First-principles data

enargite-type Cu3PS4, -1.6% biaxial strain in the (001) plane by DFT-r2SCAN -> calculated smallest direct gap 1.597 eV
stannite-type Cu2ZnGeS4, on the lattice of Cu2ZnSnS4 by HISS -> calculated smallest direct gap 1.892 eV; vs measured: unstrained Cu2ZnGeS4 (stannite, I-42m): band gap = 2.25 eV (300 K, direct)
Ga2AlPAs2 [P3m1], +1.5% biaxial strain in the (0001) plane by evGW0@r2SCAN -> calculated smallest direct gap 2.009 eV
Li2TlGaS4 [I-4], on the lattice of Li2TlGaSe4 by HISS -> calculated smallest direct gap 2.858 eV
Hf2ZrPbSe8 [P3m1] by r2SCAN+SOC (remark: doubtful: the gap is so narrow that the bands may be crossed or inverted) -> calculated smallest direct gap 0.646 eV
HgZnS2 [Pna21], +1% biaxial strain in the (001) plane by DFT-HSE06 -> calculated smallest direct gap 1.705 eV, energy relative to the unstrained cell 1.730 meV/atom, mean in-plane stress, positive in tension 1.211 GPa
Ba3SSe2 [Immm] by revM06 -> calculated smallest direct gap 4.480 eV
B2PSb [R3m], +4.5% biaxial strain in the (0001) plane, other dimensions held by HSEsol -> calculated smallest direct gap 1.493 eV
vacancy-ordered double perovskite Rb2SnCl6, +1% uniaxial strain along [001] by DFT-HSE06 -> calculated smallest direct gap 3.863 eV; vs measured: unstrained Rb2SnCl6 (Fm-3m): optical gap = 4.42 eV (powder, diffuse reflectance)
InGaAl2Sb4 [P-4m2] by r2SCANh -> calculated smallest direct gap 1.320 eV
Mg3CdSSeTe2 [Cm] by r2SCAN0+SOC -> calculated smallest direct gap 3.169 eV
K6OSI2 [Fm-3m] by DFT-r2SCAN -> calculated smallest direct gap 1.823 eV
CsCd4P2As [P4/mmm], on the lattice of CsMg4P2As by r2SCANh -> calculated smallest direct gap 1.335 eV
ScAl5N6 [P-4m2], +1.6% biaxial strain in the (110) plane by DFT-r2SCAN -> calculated smallest direct gap 3.133 eV
MgZnSe2 [P3m1], at 3 GPa by DFT-r2SCAN -> calculated smallest direct gap 2.433 eV
InBAl3N5 [R3m] by PBE0 -> calculated smallest direct gap 3.003 eV
Cu2ZnSiS2Se2 [Fmm2], -2% biaxial strain in the (001) plane by DFT-HSE06 -> calculated smallest direct gap 2.093 eV, energy relative to the unstrained cell 4.897 meV/atom, mean in-plane stress, positive in tension -2.023 GPa
2H-WS2 [P63/mmc], +2.25% shear strain between [0001] and [1-100] by MN12-SX -> calculated smallest direct gap 2.383 eV; vs measured: unstrained WS2 (P63/mmc): smallest direct gap = 1.97 eV (spectroscopic ellipsometry)
Ba3Zn3AsP2H3 [R3] by BLYP -> calculated smallest direct gap 1.090 eV
Au2Tl2I3Br5 [P1], -1.5% biaxial strain in the (001) plane by r2SCAN+rVV10 -> calculated smallest direct gap 0.679 eV
TaNbO2Br4I2 [Cm], -0.8% uniaxial strain along [001] by r2SCAN+D3(BJ) -> calculated smallest direct gap 1.237 eV
YZnPO [R-3m], +4.5% shear strain between [1-100] and [11-20] by DFT-r2SCAN -> calculated smallest direct gap 1.510 eV
Mg3HgS4 [P-43m] by DD-r2SCANH -> calculated smallest direct gap 3.553 eV
In3GaSe2S2 [R3m] by Hartree-Fock -> calculated smallest direct gap 7.337 eV